rutile-type VF₂, +1% equibiaxial strain in (001) | WC+U | largest spin moment on one atom 2.476 μB
LaMnO3 in R-3c | r2SCAN meta-GGA | largest spin moment on one atom 3.419 μB; vs measured: LaMnO3 (perovskite, Pnma): ordered moment = 3.9 μB (for Mn)
rhombohedral BiFeO3 in R3c, at 4.5 GPa | r2SCAN meta-GGA | largest spin moment on one atom 3.956 μB; vs measured: BiFeO3 (R3c) at ambient pressure: ordered moment = 3.8 μB (for Fe, approximate)
CoAl2O4 in Fd-3m | DFT (PBE) | largest spin moment on one atom 2.668 μB; vs measured: ordered moment = 1.9 μB (spinel, for Co, collinear, along [001])
ReVO₃F₂ in Cmcm | r2SCAN meta-GGA | largest spin moment on one atom 2.370 μB
FeCrBr₆, sheet | rSCAN (remark: not the ground state) | largest spin moment on one atom 3.909 μB
Cs6Mn2O7 in P21/c | r2SCAN meta-GGA | largest spin moment on one atom 2.620 μB
MgCo2O3 in Cmc21 | DFT (PBE) | largest spin moment on one atom 2.587 μB
ordered Hf₀.₅Ti₀.₅NbO₄ in Cmm2 | DFT (PBEsol) | largest spin moment on one atom 0.488 μB
NiMg₃Ba₄F₁₆ in Cm | PBE+U | largest spin moment on one atom 1.840 μB
TaMnSr₃O₇ in Aea2 | r2SCAN meta-GGA | largest spin moment on one atom 3.730 μB
CdMnSeTe in Cm | DFT (PBE) | largest spin moment on one atom 4.082 μB
magnesiochromite (Cr₂MgO₄) | PBE+U (remark: not the ground state) | largest spin moment on one atom 2.941 μB; vs measured: ordered moment = 2.2 μB (spinel, for Cr)
RuPbO₃ in Pm3̄m, cell parameters taken from BaRuO₃ | HSE06 hybrid DFT | largest spin moment on one atom 1.381 μB
SrZnVO4 in I4mm | HSE06 hybrid DFT | largest spin moment on one atom 0.748 μB
Ga₇NiTa₁₀ in P3̄1m | DFT (PBE) | largest spin moment on one atom 0.000 μB
rutile-type MnF₂ | DFT (PBE) (remark: doubtful: it relaxed to a cell whose proportions differ from the given one's by over 8%) | largest spin moment on one atom 4.442 μB; vs measured: ordered moment = 5 μB (rutile, for Mn)
Al₄Hg₂Ni in Cmcm | DFT (PBE) | largest spin moment on one atom 0.000 μB
Co3BAsO7 in Cm | r2SCAN meta-GGA | largest spin moment on one atom 2.690 μB
V₅B₂As in I4/mcm | DFT (PBE) | largest spin moment on one atom 0.000 μB
CoFeAs₂O₈ in C2 | r2SCAN meta-GGA | largest spin moment on one atom 4.100 μB
MnSnCl6 in R3, +3% biaxial strain in the (0001) plane | rev-vdW-DF2 | largest spin moment on one atom 4.410 μB | energy relative to the unstrained cell 6.619 meV/atom | mean in-plane stress, positive in tension 1.544 GPa
FePdNaF₆ in P4₂nm | r2SCAN meta-GGA | largest spin moment on one atom 4.240 μB
Li2CrO3 in C2/c | PBE+U | largest spin moment on one atom 2.100 μB